Within hybrid DFT (HSE06), CsSr3Mg7Al9N16 (P1, #1) is found to have a calculated bandgap of 3.7 eV.
Within r2SCAN+D4, Bi4Nb4O15Cl2 (P-1) is found to have an atomic volume of 15 Å³/atom.
Within r2SCAN+rVV10, CsCr6Ge5Te18 (P-3m1) is found to have a shear elastic modulus of 8 GPa and a modulus of elasticity of 21 GPa.
Within DFT (r2SCAN), Ti3SnO (130) (Cmcm, #63) is found to have an E_surf of 1.2 J/m2.
protoenstatite (magnesium metasilicate) was studied in hybrid DFT (HSE06), where its atomic volume equals 11 Å³/atom. As measured, it has a volume of 10.75 Å³/atom (diffraction).
The (100) surface of Hf2V3N5 (C2/m) was studied in DFT (r2SCAN), where its work function Φ equals 3.3 eV.
Within hybrid DFT (HSE06), HP-bismuth trioxide is found to have a heat of formation of -1.1 eV atom⁻¹. In the lab, Bi2O3 (monoclinic, P21/c) shows a formation enthalpy of -574 kJ/mol (298 K).
A B interstitial in Ca2IrPd7Al2 (Pmmm, #47) was studied in revTPSS (remark: in a cell of 24 atoms), where its interstitial boron binding energy equals 3.06 eV and its change in cell volume induced by one extra boron atom equals 7.1 Å^3.
BeAlGe2AsTe (P3m1) was studied in G0W0 with spin-orbit coupling, where its calculated bandgap equals 1.5 eV.
Within DFT (r2SCAN), HfBe2 (P6_3/mmc, #194) is found to have a heat of formation of -0.2 eV atom⁻¹.
bismuth telluride iodide (10-13) (P3m1, #156) was studied in r2SCAN+D4, where its E_surf equals 0.3 J/m2.
LaThIrPt5Ga (Cm, #8) was studied in DFT (r2SCAN), where its heat of formation equals -1.0 eV atom⁻¹.
BiAl(BO3)2 (C2, #5) was studied in r2SCAN+rVV10, where its bulk modulus B_0 equals 33 GPa.
NdSm2Ta3O12 (C2/c, #15) was studied in DFT (r2SCAN), where its theoretical density equals 8.36 g/cm^3 and its energy above the convex hull of competing phases equals 5 meV atom⁻¹.
Within DFT (r2SCAN), BaCoIrAs2 (P4/nmm, #129) is found to have an atomic volume of 21 Å³/atom.
AgAuV2Mo2O12 (P2/c, #13) was studied in r2SCAN+U, where its atomic volume equals 13 Å³/atom.
NaZr2S3 (01-13) (P-3m1, #164) was studied in DFT (r2SCAN), where its E_surf equals 0.5 J/m2.
Within DFT (r2SCAN), AuTh2Nb3O12 (C2/c, #15) is found to have an atomic volume of 14 Å³/atom.
Zn7AlOF15 (Pmm2) was studied in r2SCAN+rVV10, where its shear elastic modulus equals 38 GPa and its modulus of elasticity equals 103 GPa.
Within DFT (r2SCAN), Bi2Ir3Te9 (Cmcm) is found to have a heat of formation of -0.2 eV atom⁻¹.
Within DFT (r2SCAN), Na3Ge3TaSi2O14 (P1, #1) is found to have a shear elastic modulus of 48 GPa and a modulus of elasticity of 122 GPa.
Ir3AuSn4 (P6_3/mmc, #194) was studied in DFT (r2SCAN), where its net magnetic moment μ equals 0.0 μ_B/atom.
Within DFT (r2SCAN), W2Mn4Si5 (Ibam, #72) is found to have an atomic volume of 13 Å³/atom.
Within hybrid DFT (HSE06), Ag3RhS3 (R-3c) is found to have a calculated smallest valence-to-conduction band separation at the same k-point of 1.85 eV, a calculated band-gap energy (incl. SOC) of 1.45 eV, a theoretical density of 5.86 g/cm^3 and an energy above the convex hull of competing phases of 54 meV atom⁻¹.
Within r2SCAN+rVV10, BaHgSe (P63/mmc) is found to have a theoretical density of 7.46 g/cm^3, an energy above the convex hull of competing phases of 99 meV atom⁻¹ and an atomization energy per atom of 3.39 eV atom⁻¹.
Sn2SeS (R3m, #160) was studied in r2SCAN+rVV10, where its shear elastic modulus equals 17 GPa and its modulus of elasticity equals 43 GPa.
Ti5NbC6 (10-1) (C2/m, #12) was studied in DFT (r2SCAN), where its work function Φ equals 4.2 eV.
Within DFT (r2SCAN), SrCuZnGaS4 (P3_1, #144) is found to have a shear elastic modulus of 32 GPa and a modulus of elasticity of 82 GPa.
Mg24Zn7RuO32 (Pm-3m) was studied in DFT (r2SCAN), where its shear elastic modulus equals 118 GPa and its modulus of elasticity equals 288 GPa.
Na5Bi6Te12 (P2/m) was studied in r2SCAN+rVV10, where its calculated smallest valence-to-conduction band separation at the same k-point equals 0.60 eV.
Ti4CuAu3 (021) (Pmm2, #25) was studied in DFT (PBEsol), where its E_surf equals 1.8 J/m2.
Within r2SCAN+rVV10, copper(I) dicyanamide (Cmcm, #63) is found to have a calculated bandgap of 2.3 eV.